According to DFT-r2SCAN, NaIOF2 (space group Cmcm) (remark: without LO-TO splitting) has a top zone-centre optical mode of 565 cm^-1.
At the DFT-r2SCAN level, KO₂Sb (space group C2/c) (remark: without LO-TO splitting) shows a top zone-centre optical mode of 613 cm^-1.
According to time-dependent LDA, BRbS₄ (space group C2/c) has an energy loss at the strongest EEL peak by time-dependent density functional theory of 20.8 eV.
According to DFT-HSE06, GaAlN2 (space group Pmc21) has a calculated minimum direct band gap of 4.38 eV, a mass per unit volume of 4.76 g/cm³ and a ΔE vs. competing phases of 3 meV per atom.
At the r²SCAN+rVV10 level, CsAu4 (space group P63/mmc) shows a net spin moment of 0.00 μB/atom.
At the DFT-HSE06 level, alpha-SnS (space group Pnma) shows a calculated energy gap of 1.11 eV. Experimentally, it has a band gap of 1.06 eV (single crystal, 300 K, indirect, XPS and IPES).
According to DFT-r2SCAN, F₂Sn (space group Fdd2) has a volume per atom of 18.7 A^3/atom. As measured, F2Sn (P212121) has a volume of 18.11 Å³/atom (diffraction).
At the r²SCAN+rVV10 level, LiRbSe₂Zn (space group P3m1) shows an E_form of -1.19 eV atom⁻¹.
According to DFT-r2SCAN, MgV2O5(SO4) (space group P4/nmm) has a mass per unit volume of 2.70 g/cm³, a cohesive energy (E_coh) of 5.29 eV atom⁻¹ and a density of states at the Fermi energy of 0.16 per eV per atom.
According to DFT-PBEsol, ScP2O6F (space group I-42d) (remark: without LO-TO splitting) has a top zone-centre optical mode of 1304 cm^-1.
At the r²SCAN+rVV10 level, Cs2LiPO4 (space group Cmc21) shows a mass per unit volume of 4.44 g/cm³, a ΔE vs. competing phases of -21 meV per atom and a cohesive energy (E_coh) of 4.77 eV atom⁻¹.
According to DFT-PBEsol, Ir₂LuSc (space group Fm-3m) has a phonon-limited resistivity along the most conductive direction at 300 K, including spin-orbit coupling of 6.48 μΩ·cm, an anisotropy of the resistivity tensor (largest/smallest eigenvalue) with spin-orbit effects of 1, a phonon-limited resistivity at 77 K from the Ziman formula, including spin-orbit coupling of 1.19 μΩ·cm, a temperature coefficient of resistivity (TCR) due to electron-phonon scattering at 300 K, including spin-orbit interaction of 0.356 % per K, a Drude relaxation time at 300 K with spin-orbit coupling of 85.5 fs and a PBEsol+SOC intraband plasma frequency of 2.97 eV.
According to r²SCAN+rVV10, H₄I₃In₂N (space group Cmm2) has a mass per unit volume of 4.63 g/cm³, a ΔE vs. competing phases of 24 meV per atom and a cohesive energy (E_coh) of 2.85 eV atom⁻¹.
At the DFT-r2SCAN level, AlGaYb (space group P-3m1) shows a r2SCAN electron-phonon resistivity at 300 K in the lowest-resistivity direction of 13.32 μΩ·cm, a ρ_max/ρ_min over crystal directions in r2SCAN of 2.94, a phonon-limited electrical resistivity at 77 K from the Ziman formula of 2.51 μΩ·cm, a r2SCAN phonon-limited TCR at 300 K of 0.37 % per K, a r2SCAN Drude scattering time τ at 300 K of 59.0 fs and an unscreened plasma frequency ωp from the r²SCAN functional of 2.20 eV.
According to DFT-r2SCAN, MgPb₂Rh₄Sc (space group R-3m) has a net spin moment of 0.11 μB/atom.
At the DFT-r2SCAN level, B₂CaCo₂ (space group Fddd) shows a volume per atom of 11.9 A^3/atom.
At the DFT-r2SCAN level, Be₂Cu₃H (space group I4/mmm) shows a net spin moment of 0.00 μB/atom.
At the r²SCAN+rVV10 level, HgMgNa₂Sn₂ (space group P4/mmm) shows a hyperbolic bandwidth of 0.49 eV, a CIELAB chroma C*ab of 10, a CIELAB L* of 88, a red–green coordinate a* of 1, a b* value of 10 and a lowest plasma energy Ep over electric-field directions of 3.55 eV.
According to r²SCAN+rVV10, Rb2AgBiBr6 (space group I4/m) has a static εr of 10.9.
At the DFT-HSE06 level, Br₃InK₂ (space group I4/mmm) shows a calculated minimum direct band gap of 2.57 eV.
At the DFT-r2SCAN level, As₂NaSn₂ (space group R-3m) shows a volume per atom of 26.0 A^3/atom. As measured, it has a volume of 25.55 Å³/atom (diffraction).
According to PBEsol, quasi-harmonic to first order, CaAgSn (space group Pnma) has an orientationally averaged linear TEC α at T = 300 K (GGA-PBEsol) of 17.1 ×10⁻⁶ K⁻¹, a PBEsol mean coefficient of linear thermal expansion (CLTE) between 300 and 1000 K of 17.7 ×10⁻⁶ K⁻¹, a mode-averaged Grüneisen parameter at 300 K calculated with the PBEsol functional of 1.67 and an αV BT (300 K, PBEsol) of 2.84 MPa/K.
According to DFT-r2SCAN, glaserite-type K₃O₈TmV₂ has an average screening-induced shift of the oxygen 1s level of 1.58 eV.
At the r²SCAN+rVV10 level, AlC₂LiN₄ (space group P2/m) shows an E_form of -0.65 eV atom⁻¹.
According to DFT-r2SCAN, AsBa₂Ca₂ (space group C2/m) has a mass per unit volume of 3.07 g/cm³, a cohesive energy (E_coh) of 2.88 eV atom⁻¹ and a density of states at the Fermi energy of 0.25 per eV per atom.
At the r²SCAN+rVV10, for the best-conducting or the mean polarisation level, B2 HgMg shows a lowest plasmon energy ħω_p (highest-conductivity or averaged polarization) of 9.14 eV.
At the DFT-r2SCAN level, WPdP8 (space group P2/c) shows a net spin moment of 0.00 μB/atom.
According to r²SCAN+rVV10, SrZn2As2 (space group P-3m1) has a CBM effective mass of 0.17 m0.
At the r²SCAN+rVV10, from the optical spectrum level, BaHg₂Mg (space group P4/mmm) shows a plasma frequency of the Drude term of 5.56 eV.
According to DFT-r2SCAN, F₃GaK (space group P-31m) has an E_form of -2.77 eV atom⁻¹.
According to a learned potential, in random cells that it relaxed and DFT didn't, Bi₂ClInS₄ (space group C2/m) (pair: Cl S) has a MLIP ordering energy of 80 meV per atom.
At the DFT-r2SCAN level, KSCl5 (space group P1) shows a mass per unit volume of 2.05 g/cm³ and a cohesive energy (E_coh) of 2.25 eV atom⁻¹.